[DFT (PBE)] α-Li2O: static dielectric constant ε0 = 7.6; vs lab value: static permittivity = 8.8 (polycrystal, 298 K)
[AM05] NbAlBa2O6 (P4/mmm): calculated widest gap in the density of states around EF = 0.233 eV, calculated energy separation between the highest filled and lowest empty states = 0.233 eV
[AM05] B-Nb2O5 (C2/c), neutral V_{O} defect (next to 3 Nb), 28-atom cell: calculated widest gap in the density of states around EF = 2.185 eV, calculated energy separation between the highest filled and lowest empty states = 0.177 eV; vs lab value: undoped Nb2O5 (amorphous): band gap = 3.4 eV
[DFT (PBEsol)] NbTi2CN2 (Imm2), (010) facet, 6.4 Å film: surface energy γ = 1.61 J/m²
[DFT-LDA] MnP-type NiGe, (100) facet, 5.3 Å film: surface energy γ = 1.96 J/m²
[PET-OMAD-S (machine-learned potential)] CuP2 (P2_1/c), (001) facet, 10.3 Å film: surface energy γ = 1.34 J/m²
[r2SCAN+D3(BJ)-ATM] YScInN3 (Imm2), (010) surface, 4.7 Å film: EA = 2.10 eV
[EAM (force field)] NiCoFe (P3m1), (11-20) facet, 6.3 Å film: surface energy γ = 2.03 J/m²
[DFT (PBE)] AlGaAs2 (Pmn2_1), Si_{Al} defect, 1 in 8: cell parameter a = 4.064 Å, b lattice parameter = 7.032 Å, c = 6.669 Å, mean distance between the dopant and its 4 nearest neighbours = 2.436 Å, relative change in volume per atom = 0.173 %
[DFT (PBEsol)] Ga3PAsSb (P3m1), (11-20) surface, 8.1 Å film: EA = 4.07 eV
[PBE+D3(BJ)] CuZn2As2O8 (P-1), (001) surface, 6.3 Å film: EA = 5.67 eV
[DFT (PBEsol)] AlAs (Imm2), neutral As vacancy, under -1.6% of biaxial strain in the (110) plane, 32-atom cell (remark: doubtful: the moment doesn't fit the electron count, so bands are partly filled on this k-mesh): total magnetization of the cell = 0.773 Bohr magnetons, max. atomic spin moment ms = 0.057 Bohr magnetons
[PBE+D3(BJ)] MoZrS4 (Cm): E_form = -1.13 eV per atom
[revPBE] NiCoSi2 (P2_1): density of states within about 0.2 eV of the Fermi energy = 0.422 states/eV per atom
[DFT (PBE)] B3Al3P5As (Pmm2), neutral V_{P} defect (site 2 of 3), 24-atom cell (remark: doubtful: the moment doesn't fit the electron count, so bands are partly filled on this k-mesh): total magnetization of the cell = 0.690 Bohr magnetons, max. atomic spin moment ms = 0.038 Bohr magnetons
[SCAN] MgK2H2F2 (I4/mmm) (remark: doubtful): hole conductivity effective mass (directional harmonic mean) = 2.650 m₀
[r2SCANh] Al8As7Sb (C2): calculated widest gap in the density of states around EF = 2.074 eV, calculated energy separation between the highest filled and lowest empty states = 2.074 eV
[DFT (PBE)] Ir3WO8 (Immm), Ta_{Ir} defect (site 1 of 2), 1 in 6: density of states within about 0.4 eV of the Fermi energy = 0.380 states/eV per atom
[PBE0@PBE] demicheleite-(I) (BiSI): calculated min. direct gap = 3.340 eV; vs lab value: smallest direct gap = 1.63 eV (room-temperature photoluminescence peak)
[DFT (PBEsol)] NbTaNa2O6 (R3): bulk modulus = 126 GPa
[r2SCAN meta-GGA] TiHfSi2 (Pmn2_1), Ge_{Si} defect (next to 3 Hf, 2 Si and 4 Ti), 1 in 16: ΔE_sub = 0.37 eV
[SCAN] MgSiP2O8 (Amm2), neutral V_{P} defect (site 2 of 2), 24-atom cell, from the pure elements (remark: doubtful: it includes the strain energy of another functional's geometry): E_form = 12.93 eV
[DFT (PBE)] vacancy-ordered double perovskite SnCs2Br6 (Fm-3m): calculated min. direct gap = 1.448 eV
[PET-MAD-S 1.6 (machine-learned potential)] Zn4Hg4SeS3Te4 (Pm): cell volume per atom = 27.5 A^3/atom
[DFT (PBEsol)] GaIn3N4 (Pm): cell parameter a = 5.586 Å, b lattice parameter = 3.438 Å, c = 5.989 Å, density = 6.788 g/cc, average nearest-neighbour interatomic distance = 2.049 Å, ∠(a, c) of the conventional cell = 90.10 deg
[PBEsol+D3(BJ)] ZnMg5O6 (Cmmm), (010) facet, 19.0 Å film: calculated min. direct gap = 3.532 eV
[DFT (PBE)] Pb2SnCGe2 (P3m1): cell parameter a = 4.232 Å, c = 10.57 Å
[DFT (PBEsol)] cubic K2SiF6, (110) facet, 5.7 Å film: calculated min. direct gap = 6.918 eV; vs lab value: bulk K2SiF6 (Fm-3m): optical gap = 9.6 eV (powder, 7.3 K, exciton peak in synchrotron VUV luminescence excitation spectrum)
[DFT (PBEsol)] TiHfGe2Si2 (F222): calculated bandgap energy = 0.00 eV
[DFT (PBEsol)] L21 AlRu2Nb, Pb_{Al} defect, 1 in 8: density of states within about 0.4 eV of the Fermi energy = 0.313 states/eV per atom
[r2SCAN meta-GGA] Nb2CSn MAX phase (P6_3/mmc): density of states within about 0.4 eV of the Fermi energy = 0.457 states/eV per atom
[r2SCAN meta-GGA] In4NPAs2 (R3m), neutral V_{P} defect, 32-atom cell: average outward displacement of the defect's nearest neighbors = -0.144 Å, maximum change in position of a host atom = 0.666 Å